DFT results

According to PET-OMAD-S (machine-learned potential), PbFCl-type CaFCl (+1.2% biaxial strain in the (001) plane) has a wavenumber of the lowest-lying optical phonon at the Brillouin zone centre (negative if imaginary) of 130.6 cm^-1.
Measurements on LaAlO3 (R-3c) find a bulk modulus of 195.8 GPa (average of Carpenter et al.'s measured elastic constants). At the hybrid DFT (HSE06) level, monoclinic LaAlO3 (lanthanum aluminium oxide) (P21/m) shows a K_0 of 126 GPa.
According to r²SCAN+D3(BJ), trigonal AlGa7Te2Se6 (P3m1) (-1% uniaxial strain along [1-100]) has a reciprocal of the direction-averaged inverse hole effective mass of 0.354 m_e, a total energy per atom referenced to zero strain of 0.722 meV atom⁻¹ and a uniaxial stress (+ tensile, − compressive) of -0.870 GPa.
According to hybrid DFT (HSE06), orthorhombic ZnCuPt2 (Cmmm) (remark: doubtful: it includes the strain energy of another functional's geometry) has a total energy with respect to the I4/mmm structure of 8.01 meV atom⁻¹.
According to r²SCAN+D3(BJ), TiRuSi (Pnma) (-1% uniaxial strain along [010]) has a total energy per atom referenced to zero strain of 0.575 meV atom⁻¹ and a uniaxial stress (+ tensile, − compressive) of -1.560 GPa.
At the OFR2 level, trigonal Li2MoF6 (lithium hexafluoromolybdate(IV)) (P312) shows an average DOS within approximately ±0.2 eV of the Fermi level of 0.847 states/eV per atom, a degree of spin polarisation around E_F of 100 % and a largest atomic spin magnetic moment of 1.699 μB.
According to PBEsol+D3(BJ), orthorhombic C8O4Te2 (Pca21) has a reciprocal of the direction-averaged inverse hole effective mass of 1.817 m_e.
At the r²SCAN-L level, CaCdPH (P63mc) (+1% biaxial strain in the (0001) plane) shows a reciprocal of the direction-averaged inverse hole effective mass of 0.698 m_e, a total energy per atom referenced to zero strain of 1.270 meV atom⁻¹ and a half-trace of the in-plane stress tensor (compression negative) of 1.127 GPa.
At the MS1 level, orthorhombic Sc8AsP5Te2 (Immm) (remark: doubtful: it includes the strain energy of another functional's geometry) shows a formation enthalpy of -1.47 eV per atom.
At the DFT (PBEsol) level, Nb8Cr (I4/mmm) shows a ρ of 8.738 g/cm^3, a ⟨d_NN⟩ of 2.746 angstrom, a unit cell dimension a of 9.683 angstrom, a unit-cell edge length c of 3.224 angstrom and a mean distance d_avg of the 8 nearest atoms from the Nb site of 2.805 angstrom.
Experiment gives unstrained MoO3 (Pnma) a refractive index of 2.3. According to EV93, MoO3-II (P21/m) (+1.5% shear strain between [100] and [010]) has an energy at which optical absorption first reaches 10 per micrometre of 3.128 eV, an optical reflectivity at a wavelength of 589 nm of 22.07 %, a real part of the complex refractive index at 589 nm of 2.772, an optical constant k at λ = 589 nm of 0.000, a real part of the complex refractive index at 193 nm of 1.636 and an optical constant k at λ = 193 nm of 0.953.
According to DFT (PBEsol), monoclinic ordered In0.25Al0.75N (Pm) (+3% biaxial strain in the (001) plane) has a maximum first-shell bond length around aluminum of 1.986 angstrom and a lattice strain perpendicular to the (001) planes of -2.004 %.
According to DFT (PBEsol), triclinic SnLi7 (P-1) (on the lattice of Li7Al) has a Debye temperature from elastic constants of 293.3 K.
According to PET-MAD-S 1.6 (machine-learned potential), Cs3RbK2Bi2 (P3m1) has a volume of 52.8 Å^3/atom.
At the rev-vdW-DF2 level, cubic CoMnV6 (Pm-3) shows an average DOS within approximately ±0.2 eV of the Fermi level of 0.962 states/eV per atom.
According to r²SCANh, trirutile VTa2O6 (remark: not the ground state) has an energy at which optical absorption first reaches 10 per micrometre of 1.658 eV, an optical reflectivity at a wavelength of 589 nm of 28.48 %, a real part of the complex refractive index at 589 nm of 2.768, an optical constant k at λ = 589 nm of 1.133, a real part of the complex refractive index at 193 nm of 2.433 and an optical constant k at λ = 193 nm of 1.240.
At the LAK level, orthorhombic SnMoV2 (Ama2) shows a calculated E_g of 0.00 eV.
At the DFT (PBEsol) level, TlLiIrCl6 (P312) (remark: doubtful) shows an average DOS within approximately ±0.2 eV of the Fermi level of 0.619 states/eV per atom.
At the PBEsol+DMFT level, hexagonal PbFe3 (P63/mmc) shows a max. long-lived d moment (PM state) of 2.106 μB and a largest instantaneous d-shell magnetic moment of 2.501 μB.
According to DFT (r2SCAN), Mg5Pd4Co (P4/mmm) has a volume of 15.2 Å^3/atom.
At the MACE-MPA-0 (machine-learned potential) level, monoclinic Sr2CdO3 (C2/c) shows a v_t (polycrystal) of 3.035 km s⁻¹ and a Debye temperature from elastic constants of 397.3 K.
According to BEEF-vdW, W2VSnS8 (Imm2) (-2.25% biaxial strain in the (010) plane) has a total magnetic moment per atom of 0.11 μ_B/atom.
According to DFT (r2SCAN), orthorhombic GaNiPdAg (Pmmm) has a calculated E_g of 0.00 eV.
At the HISS level, tetragonal Au4CoRu4 (I4/mmm) (-2.4% biaxial strain in the (100) plane) (remark: doubtful) shows a volume of 15.6 Å^3/atom.
According to DFT (r2SCAN), tetragonal AlKSe2 (I4/mcm) (+2.4% biaxial strain in the (001) plane, other dimensions held) has a calculated direct gap E_g,dir of 3.574 eV.
At the vdW-DF2 level, tetragonal Zr2GeBiTe2 (P-4m2) shows a calculated E_g of 0.00 eV.
According to hybrid DFT (HSE06), tetragonal Ni3Rh3Fe (I4mm) (remark: doubtful: the cell isn't fully relaxed) has a calculated E_g of 0.00 eV.
At the hybrid DFT (HSE06) level, monoclinic Sn4PbTe5 (C2/m) shows a calculated direct gap E_g,dir of 0.396 eV.
At the PET-OMat-S (machine-learned potential) level, orthorhombic BiLa2Te (Cmme) shows an isotropic shear modulus μ (Hill approximation) of 22.77 GPa, a Hill-averaged Young's modulus of 59.07 GPa, a highest Gamma-point phonon wavenumber of the calculated cell of 131.7 cm^-1, a relative energy vs. I41/amd ordering of 1.648 meV atom⁻¹, a Poisson's ratio ν_H in the Hill approximation of 0.297 and a polycrystalline longitudinal sound velocity of 3.315 km s⁻¹.
According to DFT (r2SCAN), BaSrNi6 (R-3m) (at 2 GPa) has a relative volume change of -2.448 %.
According to DFT (r2SCAN), rhombohedral AgNiCo3Nb (R3m) has a unit cell dimension a of 4.700 angstrom, a unit-cell edge length c of 12.00 angstrom, a ρ of 9.469 g/cm^3, a ⟨d_NN⟩ of 2.485 angstrom, a minimum distance from Ni to its nearest neighbors of 2.408 angstrom and a maximum first-shell bond length around nickel of 2.425 angstrom.
At the DFT (PBEsol) level, Nb2Ga3 (Cmcm) (on the lattice of Hf2Ga3) shows an average DOS within approximately ±0.2 eV of the Fermi level of 0.627 states/eV per atom.